Benchmark for SmPdTl (P-62m)

### Volume
| source | value | notes |
|---|---|---|
| expt. | 22.42 Å³/atom | diffraction |
| r2SCAN | 22.93 Å³/atom | calculated |
| PBEsol | 22.23 Å³/atom | calculated |
| PBE | 23.48 Å³/atom | calculated |